Crystal & Symmetry & Case & Theory & Remark & Result & measured \\
\hline
Sc₄TiNbIn₆ & I4/mmm, tetragonal & - & PBEsol & - & energy of formation -0.36 eV per atom & - \\
Ti₂GaO & R3m, rhombohedral & - & PBEsol & - & volume 12.5 Å³ per atom & - \\
epsilon-InSe & - & +1.6% strain applied along the [0001] axis & r2SCAN & - & calculated band gap 0.97 eV & unstrained InSe (P-6m2): band gap = 1.31 eV (4 K, near-band-edge photoluminescence peak) \\
A15 V₃Au & - & +1.6% (110) biaxial strain, out-of-plane dimension fixed & PBEsol & without LO-TO splitting & top optical phonon 224 cm⁻¹ & - \\